Calculated properties

| compound | space group | system | theory | remark | calculated energy band gap [eV] | experimental value |
|---|---|---|---|---|---|---|
| MnCo2PdNi4 | #115 | - | r2SCAN-L | - | 0.00 | - |
| GaAlS3 | Pnma | (010) surface, 7.1 Å film | vdW-DF2 | - | 2.55 | - |
| MoWPt2Pd2 | #25 | - | WC | - | 0.00 | - |
| Cs4Na4Tl4Bi3Sb | #160 | - | DFT-PBEsol | - | 0.25 | - |
| Sr4TiRuO8 | Cmmm | - | DFT-HSE06 | doubtful | 1.41 | - |
| CsKNH5 | Cm | - | DFT-HSE06 | - | 4.38 | - |
| Cs2GeF2Cl4 | #139 | - | r2SCAN+rVV10 | - | 3.75 | - |
| MgSc3Pd2 | - | (110) film, about 12 Å thick | DFT-HSE06 | - | 0.00 | - |
| InGaNAs | #160 | (11-20) surface, t_film = 9.3 Å | DFT-HSE06 | - | 0.42 | - |
| TiCoAl4 | #38 | - | HSE12 | - | 0.00 | - |
| Ag2ZnSiO4 | #82 | (100) surface, t_film = 12.4 Å | DFT-HSE06 | - | 2.16 | - |
| ZrPt4Hg4 | #139 | - | DFT-r2SCAN | - | 0.00 | - |
| Hf3ScAs2 | #115 | - | DFT (LDA) | - | 0.00 | - |
| IrRhZnGa | #216 | (110) surface, t_film = 8.5 Å | DFT-HSE06 | - | 0.00 | - |
| TiSnS3Se | #8 | atomically thin sheet, N = 2 layers | HISS | - | 0.60 | - |
| Rb2NaRhCl6 | #164 | (10-10) surface, t_film = 18.0 Å | LDA (VWN) | - | 1.69 | - |
| Pb6HfO8 | #225 | - | DFT-HSE06 | - | 0.88 | - |
| Cd2Zn8Se7STe2 | #5 | - | DFT-HSE06 | - | 1.55 | - |
| MgB | #166 | (11-20) surface, t_film = 7.8 Å | DFT (LDA) | - | 0.00 | - |
| Sr2AuN | #166 | (11-20) surface, t_film = 5.7 Å | HISS | - | 0.45 | - |
| ScHf5C6 | #12 | - | DFT-r2SCAN | - | 0.00 | - |
| Li2HgBr4 | #82 | - | DFT-HSE06 | - | 3.70 | - |
| Y8Zn2In | C2/m | (110) surface, 14.4 Å film | DFT-HSE06 | - | 0.00 | - |
| ZrO2I2 | P-1 | - | DFT (LDA) | - | 2.02 | - |
| Hf2TiO6 | #136 | (001) surface, t_film = 9.4 Å | GW (G₀W₀@r2SCAN) | - | 5.27 | - |
| Y2CrMnO6 | #14 | - | HSEsol | not the ground state | 2.28 | - |
| SiSnBi | Cm | - | DFT-HSE06 | - | 0.00 | - |
| Zr3Co2PdAl3 | #189 | (10-10) surface, t_film = 6.0 Å | vdW-DF-cx | - | 0.00 | - |
| Sc2Ni6Si | #164 | - | DFT-HSE06 | - | 0.00 | - |
| TiIrGe | #187 | (11-20) surface, t_film = 8.5 Å | HSEsol | - | 0.00 | bulk TiIrGe (Pnma): band gap = 0 eV (a metal, no gap) |
| NaAg2TlSe2 | P-3m1 | (11-20) surface, 8.9 Å film | WC | - | 0.76 | - |
| Rb5CuSb2 | #166 | - | r2SCAN0 | - | 2.13 | - |